First-principles data

Formula	Space group	System	experiment	Method	Remark	Result
Nb3ZrCN3	Pm	biaxially strained by +2.4% in the (001) plane	-	DFT-PBE	-	calculated bandgap 0.00 eV
ordered Hg0.5Zn0.5S	R3m	at 6 GPa	-	DFT-PBE	without LO-TO splitting	highest phonon wavenumber at q = 0 (without LO–TO splitting) 347 cm-1
In6Sb5N	P31m	-	-	DFT-r2SCAN	-	average volume per atom 30.9 A^3/atom
MnGaGe	P4/nmm	biaxially strained by +0.5% in the (100) plane	unstrained MnGaGe (P4/nmm): net moment 0.553 μB/atom (at 4.2 K, from the saturation magnetisation)	DFT-PBE	-	magnetization M 0.66 μB per atom
CoNiSi4	R-3m	biaxially strained by +2% in the (0001) plane	-	PET-OMat-S (machine-learned potential)	-	strain-induced change in total energy 7.511 meV/atom; ⟨σ∥⟩ (tension positive) 4.694 GPa
CeYCo6B4	P6/mmm	-	-	MACE-MPA-0 (machine-learned potential)	-	average volume per atom 10.9 A^3/atom
AlGa2N3	P3m1	-	-	DFT-PBE	-	average volume per atom 11.4 A^3/atom
KFeHf2O6	Amm2	-	-	DFT-HSE06	not the ground state	magnetization M 0.50 μB per atom
chalcopyrite CdGeAs2	I-42d	+1.5% biaxial strain in the (001) plane, other dimensions held	-	DFT (LDA)	-	lowest zone-center optical phonon frequency (negative if imaginary) 47.50 cm-1
ZrGeO4	P-4m2	-	-	DFT-PBEsol	doubtful	hole eff. mass (directional harmonic avg.) 1.542 m₀
Li4CSe6O	P31m	-	-	MACE-MPA-0 (machine-learned potential)	doubtful: it relaxed to a cell whose proportions differ from the given one's by over 8%	formation enthalpy -0.43 eV atom⁻¹
ordered Sn0.25Si0.75	R3m	-	-	DFT-PBE	-	average volume per atom 24.0 A^3/atom